Computed values

Al3PAsSb (No. 8), neutral aluminum vacancy (next to 1 As, 1 P and 2 Sb), 54-atom simulation cell by PBE+D3(BJ) (remark: doubtful) => net spin magnetisation per cell 0.000 μ_B, largest on-site spin moment 0.000 μ_B
SiO2 (I41/amd) by PBEsol => a 3.501 Å, c 8.471 Å, density 3.844 g cm⁻³, average nearest-neighbor distance 1.766 Å, average distance between Si and its 6 nearest neighbours 1.779 Å; vs expt.: SiO2 (amorphous, fused quartz): density = 2200 kg/m³ (298 K)
(11-20)-oriented Mg2Hg2S3Se surface (No. 160), slab thickness = 8.4 Å by PBE+D3(BJ) => CBM depth below vacuum 4.40 eV
AlAs, slab model of the (110) surface, about 14 Å thick, with nitrogen in place of the outermost arsenic by LDA => electron work function 4.84 eV
SrRh2 (Fd-3m), neutral Sr vacancy, 24-atom cell, Sr-rich by r2SCAN (remark: doubtful) => defect formation enthalpy ΔHf 2.89 eV
HfNi2Si2 (No. 139), gold atom occupying a nickel lattice site, on 1 of 10 sublattice sites by PBE => electronic DOS in a window of about ±0.4 eV centered on the Fermi energy 0.485 states/eV per atom
(11-20)-oriented GaAl4P4As surface (No. 160), slab thickness = 7.8 Å by LDA => ionization potential (IP) 5.76 eV
(11-20)-oriented TiTa3C3 surface (No. 160), slab thickness = 4.6 Å by PET-MAD-S 1.6 (machine-learned potential) => surface formation energy 3.67 J/m²
NaSb (P21/c), neutral O interstitial, 32-atom cell, Sb-rich by PBEsol => defect formation enthalpy ΔHf -2.17 eV
ordered Hf0.5Zr0.5Se2 (No. 119), neutral selenium vacancy (next to 1 Hf and 2 Zr), 30-atom supercell, referenced to the pure elements by MACE-MPA-0 (machine-learned potential) => defect formation enthalpy ΔHf 1.43 eV
cubic antiperovskite Na3OCl, sulfur atom occupying a chlorine lattice site, on 1 of 8 sublattice sites by PW91 => net spin magnetisation per cell 0.995 μ_B, largest on-site spin moment 0.124 μ_B
Si2N2O, slab model of the (010) surface, about 8 Å thick, with phosphorus in place of the outermost nitrogen by r2SCAN+D3(BJ) => ionization potential (IP) 5.69 eV
L12 FeNi3 (No. 221) by PBE => net magnetic moment μ 1.20 μ_B/atom; vs expt.: saturation moment per atom = 1.183 μB (magnetic induction)
Cd8Se3STe4 (No. 156) by HSE06 => calculated band-gap energy 1.06 eV
ordered Si0.5Ge0.5 (No. 156), antimony atom occupying a germanium lattice site (site 3 of 8), 12.5% Sb-doped by PBEsol => calculated E_LUMO − E_HOMO 0.000 eV
TiSn2S4Se2 (P3m1), neutral Ti interstitial, 36-atom cell by PBEsol0 (remark: doubtful) => calculated E_LUMO − E_HOMO 0.000 eV, net spin magnetisation per cell 0.500 μ_B, largest on-site spin moment 0.138 μ_B
Sr2Pd2In (C2/c) by PW91 => electronic DOS in a window of about ±0.4 eV centered on the Fermi energy 0.486 states/eV per atom
L11 CuNi (R-3m), (11-20) surface, 5.0 Å film by LDA (remark: doubtful) => electronic DOS in a window of about ±0.2 eV centered on the Fermi energy 1.313 states/eV per atom
(100)-oriented α-TiO surface, slab thickness = 12.3 Å by r2SCAN (remark: doubtful: it includes the strain energy of another functional's geometry) => surface formation energy 2.47 J/m²
FeNi3B4 (Pm), neutral Fe vacancy, 32-atom cell by PBEsol => electronic DOS in a window of about ±0.4 eV centered on the Fermi energy 0.397 states/eV per atom, spin polarization around the Fermi energy -2.91 %, net spin magnetisation per cell 0.981 μ_B, largest on-site spin moment 0.544 μ_B
InGaPSb (Pm) by MACE-MPA-0 (machine-learned potential) => mean atomic volume 28.0 Å³ per atom
Sn3N4 (No. 141), antimony atom occupying a tin lattice site (4-fold site), on 1 of 12 sublattice sites by MACE-MPA-0 (machine-learned potential) => substitutional energy 1.60 eV
(0001)-oriented α-Ga2O3 surface, slab thickness = 9.1 Å by PBE+D3(BJ) => surface formation energy 1.46 J/m²
SnSSe, neutral tin vacancy (next to 2 S and 4 Se) in a sheet, 27-atom simulation cell by RPBE (remark: doubtful) => CBM depth below vacuum 4.92 eV
(11-20)-oriented GaAlNAs surface (No. 160), slab thickness = 3.6 Å by PBE+D3 => ionization potential (IP) 5.65 eV
MgSc (No. 123) by r2SCAN+rVV10 => mean atomic volume 23.1 Å³ per atom
BaTiO3 (No. 35), nitrogen atom occupying an oxygen lattice site (6-fold site), 1-in-18 doping, with +2.4% equibiaxial strain parallel to (110) by PBE => substitutional energy 4.92 eV
Li2BiNbO6 (No. 148) by LDA => a 5.148 Å, c 14.23 Å, density 6.281 g cm⁻³, average nearest-neighbor distance 1.940 Å, min. internuclear distance 1.917 Å
wurtzite GaN (P63mc), (10-10) surface, 8.3 Å film by HSE06@PBE => CBM depth below vacuum 3.67 eV; vs expt.: electron affinity = 4.06 eV ((10-10) face, scanning tunnelling spectroscopy in vacuum)
ordered Al0.5Ga0.5N (No. 8) by PBE => a 5.494 Å, unit-cell parameter b 9.512 Å, c 5.141 Å, density 4.625 g cm⁻³, average nearest-neighbor distance 1.917 Å, angle β between the conventional lattice vectors a and c 90.00 degrees
Ta3CN2 (Amm2), (010) surface, 4.6 Å film by r2SCAN (remark: doubtful: it includes the strain energy of another functional's geometry) => surface formation energy 3.42 J/m²
NbBiCl (No. 156) by LDA => calculated band-gap energy 0.00 eV